Ho6FeBi2 (P-62m): theory against experiment

Volume: calculated: r2SCAN+rVV10 27.03 Å³/atom | lab: 27.00 Å³/atom (diffraction)